DFT results

AgBi3S5 [C2/m] by r2SCAN meta-GGA => calculated least direct gap with spin-orbit coupling 0.38 eV; vs experiment: band gap = 0.6 eV (polycrystal, 295 K, diffuse reflectance absorption edge)